According to HSE06, a Fe_Sn center in RuSn₂ [#140] (site fraction 1/16) has a density of electronic states g(E) within roughly 0.4 eV on either side of the Fermi level of 0.441 states/eV per atom, a spin polarisation of the electronic states near the Fermi level of 0.48 %, a net spin magnetisation per cell of 3.668 μB and a largest local magnetic moment (spin contribution) of 3.501 μB.
According to AM05, the (11-20) surface of ScIn3GaN5 [R3m] (6.9 Å film) (remark: doubtful: it includes the strain energy of another functional's geometry) has a surface energy γ of 1.42 J/m^2.
At the HSE06 level, Ti substituting for Sc in Mg2ScTaO6 [R3] (1 in 4) shows a net spin magnetisation per cell of 1 μB and a largest local magnetic moment (spin contribution) of 0.880 μB.
According to r²SCAN, a Si_As center in CsAsH [#12] (site fraction 1/12) has a net spin magnetisation per cell of 1 μB and a largest local magnetic moment (spin contribution) of 0.061 μB.
According to PBEsol, tetragonal Fe₂B has a V/N of 8.7 Å3/atom. As measured, it has a volume of 9.24 Å³/atom (diffraction).
According to r2SCAN+SOC, V₆W₅Mo [#71] has a density of electronic states g(E) within roughly 0.4 eV on either side of the Fermi level of 0.889 states/eV per atom.
According to LAK, the CdAl₄As₄Se(112̄0) surface [#160] (8.1 Å slab) has an electron affinity (EA) of 3.81 eV.
According to MACE-MPA-0 (machine-learned potential), an Oᵢ[0] center in LaAg₂O₄ [#88] (28-atom cell, μi = μi(pure element)) has an energy of formation of 3.07 eV.
According to r2SCAN+D3(BJ)-ATM, Ca₂CdI₆ [#12] has a V/N of 39.4 Å3/atom.
According to r²SCAN, a (010) film of Mg2Zn3Al2 (about 10 Å thick (on the ordered crystal's own axes), with Cd for the outermost Mg) has a density of electronic states g(E) within roughly 0.2 eV on either side of the Fermi level of 0.418 states/eV per atom.
At the rVV10 level, V₂CAs₂ [#166] shows a density of electronic states g(E) within roughly 0.2 eV on either side of the Fermi level of 0.731 states/eV per atom.
According to PBEsol, a Ga_Sb center in A15 V₃Sb [#223] (site fraction 1/8) has a density of electronic states g(E) within roughly 0.4 eV on either side of the Fermi level of 1.030 states/eV per atom.